Formula & Space group & System & Theory & Remark & Result & experiment \\
\hline
C15 HfW2 & Fd-3m & under uniaxial strain of +1% in the [111] direction & r2SCAN & - & phonon-limited in-plane resistivity ρ_ab at 300 K 10.67 uOhm cm; phonon-limited resistivity along the c axis at 300 K 10.85 uOhm cm; e-ph coupling constant 0.196; electron mean free path (EMFP) at 300 K 17.51 nm & - \\
Au (gold) & I4/mmm & - & PBEsol & - & atomic volume 17.0 A^3/atom & Au (Fm-3m): volume = 16.96 Å³/atom (diffraction) \\
WC-type molybdenum monocarbide & - & - & PBEsol & - & atomic volume 10.2 A^3/atom & - \\
brucite MgH2O2 & P-3m1 & at 1.5 GPa & r²SCAN+D3(BJ) & - & computed direct gap E_g,dir 5.522 eV & - \\
NbB2 (niobium diboride) & P6/mmm & using the MoB2 cell parameters & r2SCAN & - & density of electronic states g(E) within roughly 0.2 eV on either side of the Fermi level 0.310 states/eV per atom; average band velocity magnitude at E_F 9.047 10⁵ m/s & - \\
InAg2Sb & P-6m2 & - & PBE & - & density of electronic states g(E) within roughly 0.2 eV on either side of the Fermi level 0.383 states/eV per atom; average band velocity magnitude at E_F 8.869 10⁵ m/s & - \\
CsCl-type ScAg & - & - & LDA & - & density of electronic states g(E) within roughly 0.2 eV on either side of the Fermi level 0.858 states/eV per atom; average band velocity magnitude at E_F 4.331 10⁵ m/s & - \\
BeZnSeTe & P3m1 & +1.5% equibiaxial strain in (0001) & HSE06@PBE & - & computed E_g 2.10 eV & - \\
Pb2CdTe3 & P-3m1 & - & PET-OMAD-S (machine-learned potential) & - & C44 24.33 GPa; Poisson's ratio from the Hill-averaged bulk and shear moduli 0.327; longitudinal wave speed c_L in a polycrystal 2.854 km s⁻¹; v_t (polycrystal) 1.449 km s⁻¹; θ_D^el 153.7 K & - \\
hcp zinc & - & - & r2SCAN & - & resistivity ρ at 300 K 6.2 uOhm cm & resistivity = 5.916 μΩ cm (293 K, Special High Grade zinc, 99.99% pure) \\
CuPt & P-6m2 & - & PET-OMat-S (machine-learned potential) & without LO-TO splitting & maximum zone-center phonon frequency (no LO-TO splitting) 229 cm⁻¹ & - \\
hexagonal close-packed rhenium & - & +2.4% equibiaxial strain in (0001) & r2SCAN & - & atomic volume 15.2 A^3/atom & unstrained Re (P63/mmc): volume = 14.71 Å³/atom (diffraction) \\
ScInN2 & R-3m & - & WC & - & computed direct gap E_g,dir 2.371 eV & - \\
hcp cadmium metal & P63/mmc & - & PBEsol & - & a-axis length 2.967 Å; unit-cell edge length c 5.479 Å; calculated density 8.936 g/cc; average nearest-neighbor distance ⟨d_NN⟩ 2.967 Å; distance from cadmium to the closest atom in its first coordination shell 2.967 Å; distance from cadmium to the furthest atom in its first coordination sphere 3.231 Å & a = 2.979, c = 5.616 Å (hcp, polycrystal, 298 K, powder x-ray diffraction), density = 8.64 g/cm³ (given as specific gravity) \\
HfSiC2 & P3m1 & - & PBEsol & - & B_0 173 GPa & - \\
CaBGeH & P3m1 & - & PBEsol & without LO-TO splitting & maximum zone-center phonon frequency (no LO-TO splitting) 1944 cm⁻¹ & - \\
Al2GaN3 & I4/mmm & - & PBEsol & - & lowest optical-branch frequency at the BZ center (negative for an imaginary mode) 202.9 cm⁻¹; κ_l,avg (300 K) 26.59 W/m-K; lattice contribution to the thermal conductivity normal to the c axis at 300 K 30.34 W/m-K; c-axis phonon thermal conductivity κ_ph at T = 300 K 19.10 W/m-K; mean κ_lat of the monoisotopic crystal at T = 300 K 26.75 W/m-K & - \\
Sr2ZnN2 & I4/mmm & - & PBE & - & atomic volume 19.4 A^3/atom & volume = 19.24 Å³/atom (diffraction) \\
SrCa3 & Pm-3m & - & PBEsol & - & atomic volume 43.2 A^3/atom & - \\
rock-salt ScSe & Fm-3m & - & SCAN & - & atomic volume 20.3 A^3/atom & volume = 20.09 Å³/atom (diffraction) \\
Ti2AlC MAX phase & P63/mmc & - & PBE & - & density of electronic states g(E) within roughly 0.2 eV on either side of the Fermi level 0.349 states/eV per atom & - \\
alpha-Zr2N2S & - & -1% equibiaxial strain in (0001) & PBEsol & - & atomic volume 14.1 A^3/atom & unstrained Zr2N2S (P-3m1): volume = 14.43 Å³/atom (diffraction) \\
antifluorite rubidium selenide & - & (001) biaxial strain, ε_∥ = +2.4%, ε_⊥ = 0 & PBE & doubtful & harmonic mean of the directional hole effective masses 2.696 m0 & - \\
VN (vanadium mononitride) & P-62m & - & r2SCAN & - & density of electronic states g(E) within roughly 0.2 eV on either side of the Fermi level 0.258 states/eV per atom & - \\